DFT results

With DFT (PBEsol), we obtain for GdScSi (No. 139) (+4.5% biaxial strain in (001), no Poisson relaxation) a magnetic moment per atom of 2.61 μB/atom.
With HSE06+D3(BJ), we obtain for 1T-ZrTe2 (P-3m1) (+1% uniaxial strain along [11-20]) a D(E) averaged from about 0.2 eV below to about 0.2 eV above E_F of 0.124 states/eV per atom.
With PET-MAD-S 1.6 (machine-learned potential), we obtain for CsRbAgBi (No. 11) a cell volume per atom of 41.8 Å3/atom.
With hybrid DFT (HSE06), we obtain for LaHfNbO6 (No. 149) a calculated smallest valence-to-conduction band gap at the same k-point of 5.508 eV.
With hybrid DFT (HSE06), we obtain for Hf5Cd4Al (No. 123) (+1.5% biaxial strain parallel to (001)) (remark: doubtful) an elastic strain energy of 1.920 meV/atom.
With SevenNet-l3i5 (machine-learned potential), we obtain for InAl2Ga2Sb3As2 (Cm) a bulk modulus B_0 of 48 GPa.
With MACE-MPA-0+D3(BJ) (machine-learned potential), we obtain for La3Y2LuO9 (No. 156) a lowest Γ-point phonon frequency excluding acoustic modes (imaginary reported as negative) of 45.55 cm-1.
When SiO2 (amorphous) is measured, the electron mass is 0.5 m_e (film, tunnelling effective mass, thermally grown thin oxide, Fowler-Nordheim tunnelling). With DFT (r2SCAN), we obtain for moganite (SiO2) (C2/c) (+1.6% biaxial strain in the (010) plane) a CBM effective mass of 0.50 m_e.
Calculations on C10F4N4S4 (No. 14) (keeping the C10H4N4S4 lattice) with HSE03 (remark: doubtful) yield a hole eff. mass (directional harmonic avg.) of 2.472 m_e.
Experimentally, RuSi0.5Ge0.5 (alloy, P213) has a band gap of 0.2 eV (electrical transport). With PBEsol+DMFT, we obtain for Ru2SiGe (No. 4) a calculated E_gap of 0.00 eV.
Calculations on AgLiIn2Te4 (No. 1) with PET-OMat-S+D3(BJ) (machine-learned potential) yield a shear sound speed (polycrystalline) of 1.374 km/s and a Debye temperature Θ_D from the average sound velocity of 143.9 K.
Calculations on SnGe3O8 (No. 12) (-2% uniaxial deformation along [100]) with DFT (PBEsol) yield a calculated E_gap of 1.31 eV.
Calculations on PuB2C (No. 166) (+3% biaxial strain parallel to (10-10)) with DFT (PBEsol) yield a magnetic moment per atom of 1.19 μB/atom.
With TASK, we obtain for Sc2ZrPd (No. 123) a D(E) averaged from about 0.2 eV below to about 0.2 eV above E_F of 0.996 states/eV per atom and a mean Fermi speed of 3.305 10⁵ m/s.
With DFT (r2SCAN), we obtain for Mn4SSe2Te (No. 25) (at p = 2 GPa) a maximum local spin moment of 4.484 μB.
With HISS, we obtain for Ba2MnTeO6 (I4/mmm) (remark: not the ground state) a magnetic moment per atom of 0.50 μB/atom.